formula & symmetry & case & theory & remark & result & experiment \\
\hline
RhSc$_2$ & I4/mmm, No. 139 & - & DFT-r2SCAN & - & largest site-resolved magnetic moment 0.25 Bohr magnetons; spontaneous magnetization 0.22 T; magnitude of the spin polarization at the Fermi level 59 %; E(lowest non-FM order) − E(FM) 18 meV per magnetic atom & - \\
InCuTe$_2$ & P2$_1$2$_1$2$_1$, No. 19 & - & a fit to the RPA's screening (on r2SCAN's bands) & - & range-separation parameter 1.16 Å⁻¹ & - \\
AlSc$_{22}$GdTe$_{12}$S$_{24}$ & Pmm2, No. 25 & - & DFT-HSE06 & - & calculated E$_g$ 1.39 eV & - \\
AlZr3Ge2Te3 & Pmmn & (010) surface & DFT-r2SCAN & on (010), nearest to Ge and Zr & H$_2$ dissociation barrier relative to the adsorbed molecule at the r2SCAN level 0.27 eV; TS energy for H$_2$ bond scission calculated with the r2SCAN meta-GGA -0.04 eV; final-state energy for H$_2$ dissociation onto adjacent sites (r2SCAN) -0.90 eV & - \\
Al$_2$Mo$_3$W$_3$ & R32, No. 155 & - & DFT-r2SCAN & - & volume per atom 15.2 A^3/atom & - \\
CoB & Pnma, No. 62 & - & DFT-r2SCAN & - & B$_0$ 327 GPa & - \\
AuNa$_2$KO$_2$ & Ibam, No. 72 & - & DFT-r2SCAN & - & volume per atom 16.4 A^3/atom & AuNa2KO2 (Pnnm): volume = 18.71 Å³/atom (diffraction) \\
BaMg3Ga2Ge2O10Cl2 & P21/m & - & DFT-HSE06 & - & minimum direct CB1–CB2 splitting near the CBM (HSE06, up to 5 eV) 0.29 eV & - \\
Sc3Ru2Si3 & Cmcm & - & DFT-r2SCAN & - & ΔH$_f$ -0.94 eV atom⁻¹ & - \\
Co21Zn2C6 & Fm-3m & - & DFT-PBEsol & - & mass per unit volume 9.02 g/cm^3; energy relative to competing phases 50 meV/atom; electronic density of states at the Fermi level N(E$_F$) 1.06 per eV per atom & - \\
tetradymite-type Sb$_2$Te$_2$Se & R$\bar{3}$m, No. 166 & - & DFT-r2SCAN & - & volume per atom 32.4 A^3/atom & volume = 30.32 Å³/atom (302 K, diffraction) \\
RuSrSi$_2$ & Cmcm, No. 63 & - & DFT-r2SCAN & - & net spin moment 0.00 Bohr magnetons per atom & - \\
Bi$_{12}$Se$_{19}$ & R$\bar{3}$m, No. 166 & - & r2SCAN+rVV10 & - & mass per unit volume 7.39 g/cm^3; energy relative to competing phases 46 meV/atom; cohesive energy per atom 3.02 eV atom⁻¹; electronic density of states at the Fermi level N(E$_F$) 0.27 per eV per atom & - \\
OsRe$_3$ScHo & P6$_3$mc, No. 186 & (11$\bar{2}$0) facet & DFT-r2SCAN & - & E$_{surf}$ 2.54 J m-2 & - \\
Nb$_3$La$_{12}$IO$_{28}$ & Pm, No. 6 & - & DFT-r2SCAN & - & volume per atom 15.4 A^3/atom & - \\
SnCd$_2$S$_4$ & I$\bar{4}$, No. 82 & - & HSE06+D3 & - & calculated lowest direct bandgap 2.46 eV; calculated band gap with SOC 2.43 eV; mass per unit volume 4.60 g/cm^3; energy relative to competing phases 42 meV/atom & - \\
BiHgW$_2$Nb$_2$Ti$_2$ & Cmcm, No. 63 & (010) facet, slab: large & DFT-r2SCAN & - & adsorption energy E$_{ads}$ of H at the r2SCAN level 0.43 eV & - \\
PtMg$_3$ & P6$_3$/mmc, No. 194 & - & DFT-r2SCAN & - & mass per unit volume 5.88 g/cm^3; energy relative to competing phases 17 meV/atom; cohesive energy per atom 3.31 eV atom⁻¹; electronic density of states at the Fermi level N(E$_F$) 0.48 per eV per atom & - \\
Ga$_2$Mn & P$\bar{1}$, No. 2 & (1$\bar{1}$1) facet & DFT-r2SCAN & - & WF 4.19 eV & - \\
orthorhombic HfCaO$_3$ & - & - & DFT-r2SCAN & - & clamped-ion permittivity ε$_∞$ computed with the r2SCAN functional 4.09 & - \\
Al$_4$GaZn$_8$Ag$_3$Te$_{16}$ & P$\bar{4}$m2, No. 115 & - & HSEsol & - & ΔH$_f$ -0.47 eV atom⁻¹ & - \\
Au$_2$Pt$_3$ & Cmcm, No. 63 & B$_\text{i}$ defect & DFT-r2SCAN & - & single-atom boron binding energy in the host 1.64 eV; excess volume of the cell with one added B atom over the pristine cell 5.6 Å³; change in total cell magnetisation on addition of one boron atom 0.00 Bohr magnetons & - \\
NbTaNa$_2$O$_4$ & Pmma, No. 51 & - & r2SCAN+rVV10 & - & calculated E$_g$ 1.77 eV & - \\
Bi$_4$Ba$_6$O & P4/mnc, No. 128 & - & r2SCAN+rVV10 & - & mass per unit volume 6.50 g/cm^3; energy relative to competing phases 102 meV/atom; cohesive energy per atom 3.80 eV atom⁻¹ & - \\